DFT-r2SCAN predicts that cubic Eu2AlTaO6 (Fm-3m) has a shear modulus μ of 113 GPa and a tensile modulus of 285 GPa. DFT-PBE predicts that tetragonal LaAu2Ge2 (I4/mmm) has a formation energy from the elements of -0.61 eV atom⁻¹. DFT-r2SCAN predicts that rhombohedral K3OCl (R-3) has an atomic volume of 29.3 Å^3/atom. Experiment gives BaMo(PO4)2 (C2/m) an ordered moment of 1.42 μB (monoclinic yavapaiite-type, for Mo, 1.5 K, neutron powder diffraction). r2SCAN+U gives yavapaiite-type BaMo(PO4)2 a maximum on-site magnetic moment of 1.10 μ_B, a magnetization of 0.00 T and a FM stabilisation energy against the most favourable competing order of -7 meV per magnetic atom.